VSe$_2$ [No. 194], sheet, 4 ML / LDA (remark: doubtful) / work function 5.87 eV [expt.: VSe2 (P-3m1): work function = 5 eV (film, 1 layer, 300 K, synchrotron photoemission)]
V3Mn [Fm-3m], (110) surface, 6.1 Å film / MVS / work function 4.98 eV
V$_2$WSi$_2$ [No. 127], (100) surface, 16.1 Å slab / HSE06 / work function 4.70 eV
TaW$_6$, (10-10) film, ~10 Å thick ({541} of the parent cubic lattice), outermost W replaced by Re / EV93 / work function 4.08 eV
SnNi2Se3 [P-3m1], (0001) surface, 5.1 Å film / r²SCAN / work function 4.21 eV
Mg$_4$RhNi [No. 123], (110) surface, 11.0 Å slab / GGA-PBEsol / work function 4.04 eV
Ni5Ge [Cmmm], (100) surface, 5.3 Å film / GGA-PBEsol / work function 5.00 eV
TiMo$_2$Al [No. 216], (110) surface, 11.0 Å slab / vdW-DF-cx / work function 4.27 eV
LuCd, (110) film, ~13 Å thick, outermost Cd replaced by Pd / HSE06 (remark: doubtful) / work function 3.40 eV
Sc$_4$Pd$_2$Ag [No. 166], (0001) surface, 22.2 Å slab / r²SCAN / work function 2.73 eV
Bi$_2$S$_2$Se, v$_\text{Bi}$[0] center in a sheet, periodic cell with 35 atoms / GGA-PBEsol (remark: doubtful) / work function 6.33 eV
MgHfSb [No. 129], (001) surface, 22.0 Å slab / HSE12 / work function 3.94 eV